Task: estimate the DFT (r2SCAN) result for In2Al3N4Sb (R3m).
Answer: crystallographic density D_x 5.109 g/cm^3, mean NN distance 2.044 Å, a 3.268 Å, c-axis length 51.49 Å and mean bond length between the N site and its 4 nearest neighbours 2.027 Å

Q: What does AM05 give for Sr2Rh3Al (#166) (on the lattice of Ca2Rh3Al)?
A: The computed energy gap is 0.00 eV.

Q: What does DFT (PBEsol) give for Sr3STe2 (#139)?
A: The Debye temperature derived from elastic moduli is 237.2 K.

Task: estimate the hybrid DFT (HSE06) result for Ca3Zn (#221) (on the lattice of Ca3Mg).
Answer: computed energy gap 0.00 eV

Task: estimate the optB86b-vdW result for NiCuAl (#44).
Answer: average volume per atom 12.0 Å3/atom

Q: What does MACE-MPA-0 (machine-learned potential) give for CsGaSe2 (C2/c) (at 0.5 GPa)?
A: The average volume per atom is 35.3 Å3/atom.

Q: What does hybrid DFT (HSE06) give for VMo (#65) (on the lattice of VAl)?
A: The average DOS within approximately ±0.2 eV of the Fermi level is 0.707 states/eV per atom and the average electron speed at the Fermi level is 6.414 10⁵ m/s.

Q: What does rVV10 give for ZrPt3S4Se4 (#156) (remark: doubtful: the cell and its end members may not have kept one structure)?
A: The alloy formation enthalpy from the P3m1 parent compounds PtSSe and ZrSSe is 65.11 meV/atom.

Task: estimate the DFT (r2SCAN) result for Zr4CN3 (R-3m) (at 3 GPa).
Answer: computed energy gap 0.00 eV

Q: What does r2SCAN+D3(BJ) give for Zn2F3I (#8)?
A: The ΔH_f is -1.94 eV atom⁻¹.

Q: What does DFT (r2SCAN) give for Sr3NbSn2O9 (#164) (on the lattice of Ba3NbSn2O9)?
A: The min. optical phonon freq. at Γ (imag. as negative) is -142.3 cm⁻¹.

Q: What does TASK give for CaO2 (Immm) (-2.25% biaxial strain in the (100) plane)?
A: The computed minimum direct band gap is 3.721 eV.

Task: estimate the r2SCAN+SOC result for Mg2HfIn (#123).
Answer: ΔH_f -0.14 eV atom⁻¹

Task: estimate the r2SCAN+rVV10 result for Nb2ZnC (#194).
Answer: average volume per atom 14.4 Å3/atom

Q: What does DFT (PBEsol) give for AgInTe2 (#122)?
A: The ΔH_f is -0.22 eV atom⁻¹.
When it is measured, the formation enthalpy is -115 kJ/mol, or -0.298 eV per atom (at 298 K, by electromotive force measurements).

Q: What does SCAN give for Na2CdSbH (#123)?
A: The average volume per atom is 19.3 Å3/atom.